Simulation summary

Sc₂Se₃ in No. 12 was studied in r2SCANh, where its theoretical minimum vertical band gap equals 1.825 eV. In experiments on Sc2Se3 (Fddd), the band gap is 2.13 eV.
Within DD-RSH-CAM, Sr₂CdO₃ in No. 164 (keeping the Ca₂CdO₃ lattice) is found to have a theoretical minimum vertical band gap of 5.945 eV.
Within HSE06, MoN₂ in No. 194 is found to have a theoretical minimum vertical band gap of 1.593 eV.
Within HSE06, ordered In₀.₈Ga₀.₂N in No. 166 (keeping the Sc₄GaN₅ lattice) is found to have a theoretical minimum vertical band gap of 2.225 eV. Measurements on In0.8Ga0.2N (alloy, P63mc) find a band gap of 0.98 eV (film, 10 K, photoluminescence).